First-principles data

TPSS gives a (111)-oriented surface of diamond cubic Si (6.3 Å thick hydrogen-passivated film) an electron affinity χ of 3.46 eV.
WC gives CuAl2-type FeSn₂ (remark: not the ground state) a magnetization M of 0.48 μB per atom.
r²SCAN+D3(BJ) predicts that K4P3 (space group Cmcm) has a mean density of states in a window of roughly ±0.4 eV centred on E_F of 0.263 states/eV per atom.
HSE06 hybrid DFT predicts that a sheet of SbBr3 (space group C2/m) (4 layers) has a calculated E_g^dir of 2.935 eV.
DFT (PBE) gives WZ InP a volume per atom of 26.4 Å³/atom. When InP (F-43m) is measured, the volume is 25.41 Å³/atom (diffraction).
DFT (PBEsol) predicts that tetragonal BaTiO₃ (space group P4mm) has a cell length a of 3.955 Å, a c of 4.044 Å, a density ρ of 6.120 g cm⁻³, an average nearest-neighbour interatomic distance of 2.084 Å and a mean Ba–neighbor distance (12 nearest neighbors) of 2.819 Å. In the lab, BaTiO3 (P4mm) shows a = 3.994, c = 4.038 Å (tetragonal, phase stable 263-397 K) and a density of 6 g/cm³ (300 K).
DFT (PBEsol) predicts that the Cd_Al defect (next to 1 Al and 3 S) in a sheet of Al₂SeS (dopant: Cd, 7.14%) has a total spin magnetic moment of the cell of 1 μB and a maximum local spin moment of 0.085 μB.
r2SCAN meta-GGA predicts that the (001) surface of rock-salt NaCl (space group Fm-3m) (11.2 Å film) has a valence band maximum below the vacuum level of 7.04 eV. In the lab, NaCl (Fm-3m) shows an ionisation energy of 8.54 eV (photoelectric threshold).
revPBE gives the (100) surface of K2S3 (space group Cmc21) (10.7 Å film) a valence band maximum below the vacuum level of 4.53 eV.
DFT (PBEsol) gives a (10-10) film of AuZnGa (~12 Å thick, indexed on the ordered crystal's axes, outermost Au replaced by Hg) a vacuum work function of 4.48 eV.
DFT-LDA gives a (101̄0)-oriented surface of alpha-GaN (11.2-Å-thick slab) a valence band maximum below the vacuum level of 6.01 eV. Experiment gives GaN (P63mc) an ionisation energy of 7.5 eV (p-type; sum of electron affinity and band gap).
r²SCAN+D3(BJ) gives a (0001)-oriented surface of C40 WSi₂ (11.1-Å-thick slab) a calculated E_g of 0.00 eV. When WSi2 (hexagonal, P6222) is measured, the band gap is 0.4 eV (film, from temperature dependence of resistivity, resistivity versus temperature).
HSE06 hybrid DFT predicts that a (112̄0)-oriented surface of Na₃Cl₂Br (space group P6̄m2) (8.0-Å-thick slab) has a calculated E_g^dir of 5.428 eV.
DFT-LDA predicts that the Si_Ga defect in GaAl₃P₂As₂ (space group Pm) (site fraction 1/4) (remark: doubtful: it includes the strain energy of another functional's geometry) has a substitution energy E_sub of 1.27 eV.
DFT-LDA predicts that the Cl_O defect in pyrite-type MgO₂ (dopant: Cl, 12.5%) has a total spin magnetic moment of the cell of 1 μB and a maximum local spin moment of 0.346 μB.
DFT (PBE) gives a (311)-oriented surface of fcc Cu (14.0-Å-thick slab) (remark: doubtful: it includes the strain energy of another functional's geometry) a γ_surf of 1.70 J/m². Measurements on Cu (Fm-3m) find a mean surface energy of 1.78 J/m².
DFT (PBEsol) gives SnSiO₄ (space group C222₁) a Debye temperature from elastic wave velocities of 267.8 K.
PW91 gives a (100)-oriented surface of LuNi₂B₂C (space group I4/mmm) (6.9-Å-thick slab) a mean density of states in a window of roughly ±0.2 eV centred on E_F of 0.504 states/eV per atom.
PET-OMAD-S (machine-learned potential) predicts that the (100) surface of Ag3Sn (space group Pmmn) (7.2 Å film) has a γ_surf of 0.77 J/m².
PET-MAD-S 1.6 (machine-learned potential) gives the Cd_Na defect in NaYS₂ (space group R3̄m) (site fraction 1/7) a substitution energy E_sub of 2.23 eV.
PET-OMat-S (machine-learned potential) gives Ta₂NbB₂ (space group P4/mbm) a bulk modulus of 252 GPa.
DFT-LDA gives Cd₃Ag₂Hg₁₀Te₁₅ (space group C2) (middle impurity pair) (remark: doubtful: it includes the strain energy of another functional's geometry) a pair association energy (negative favors association) of 0.131 eV.
DFT (PBEsol) gives a (112̄0)-oriented surface of Pb₄GeSeTe₄ (space group R3m) (8.8-Å-thick slab) an electron affinity χ of 3.99 eV.
HSE06@PBE predicts that the (11-20) surface of HfSiC2 (space group R3m) (9.9 Å film) has a valence band maximum below the vacuum level of 4.14 eV.
DFT (PBE) gives a (110)-oriented surface of PtSn₄ (space group Ccce) (8.4-Å-thick slab) (remark: doubtful: it includes the strain energy of another functional's geometry) a γ_surf of 0.58 J/m².
HSE06 hybrid DFT predicts that Hf₂Zr₃VN₆ (space group C2) has a calculated E_g of 0.00 eV.
DFT (PBE) gives the Sc_Nb defect in NbZrO₄ (space group P4̄m2) ((001)-oriented, in-plane biaxial strain of -2.4%, 1 of 4 sites doped) (remark: doubtful: it includes the strain energy of another functional's geometry) a substitution energy E_sub of -4.56 eV.
DFT-LDA predicts that a sheet of Ge₂SiP₃ (space group Cm) (1L nanosheet) (remark: doubtful: it includes the strain energy of another functional's geometry) has an enthalpy of formation of 0.03 eV per atom.
r2SCAN meta-GGA predicts that a sheet of Mo4S6TeSe (remark: doubtful) has a valence band maximum below the vacuum level of 6.17 eV.
DFT (PBE) predicts that SiSn (space group P3m1) has a mean density of states in a window of roughly ±0.4 eV centred on E_F of 0.163 states/eV per atom.
DFT (PBE) predicts that the neutral Sb_V defect in SbVC₂ (space group R3m) (pure-element reservoirs, 28-atom supercell) has a formation energy of 1.92 eV.
DFT (PBEsol) predicts that TaNbP₂ (space group Pc) has a volume per atom of 15.5 Å³/atom.